WTeO5 (space group P21, no. 4); r²SCAN+rVV10; volume: 15 Å³/atom
KBa(N3)2F (space group I4/mcm, no. 140); r²SCAN+rVV10; volume: 16 Å³/atom
Rh3InPb2 (space group P6/mmm, no. 191); r²SCAN+rVV10; volume: 20 Å³/atom
CaLa3Sb4 (space group Pm-3m, no. 221); r2SCAN; volume: 35 Å³/atom
Ca2YNbO6 (space group R3, no. 146); PBEsol; volume: 13 Å³/atom
CaNi2P2 (space group I4/mmm, no. 139); r2SCAN; volume: 14 Å³/atom
Ga2SnBr4 (space group C2/m, no. 12); r²SCAN+rVV10; volume: 29 Å³/atom
Na2TlAgF6 (space group R3); r2SCAN; volume: 15 Å³/atom
neodymium orthotantalate (space group P2/c, no. 13); r2SCAN; volume: 13 Å³/atom [expt.: NdTaO4 (C2/c): volume = 13.12 Å³/atom (diffraction)]
Cs2PdI2Br4 (space group Imm2); r²SCAN+rVV10; volume: 35 Å³/atom [expt.: Cs2PdI2Br4 (I4/mmm): volume = 36.38 Å³/atom (diffraction)]
Y3Pd2Si3 (space group Cmcm); r²SCAN+rVV10; volume: 19 Å³/atom
CaSnF6 (space group R-3); r2SCAN; volume: 17 Å³/atom
GaCr3S6 (space group R3, no. 146); r2SCAN; volume: 17 Å³/atom
CrTiN2 (space group R-3m); r2SCAN; volume: 9 Å³/atom
HfSb (space group P63/mmc, no. 194); r²SCAN+rVV10; volume: 25 Å³/atom
Li2CrCl6 (space group P-31m, no. 162); r²SCAN+rVV10; volume: 19 Å³/atom